Task: estimate the DFT-r2SCAN result for Ca5V3O13 (space group P63/m).
Answer: volume 14 Å³/atom

Q: What does DFT-r2SCAN give for Na3Sr3Zn (space group Imm2)?
A: The volume is 41 Å³/atom.

Q: What does r2SCAN+D4 give for GaS (space group R3m)?
A: The volume is 22 Å³/atom.
Measurements on GaS (P63/mmc) find a volume of 21.57 Å³/atom (diffraction).

Task: estimate the r2SCAN+rVV10 result for Ga2Te2Se (space group Cc).
Answer: volume 30 Å³/atom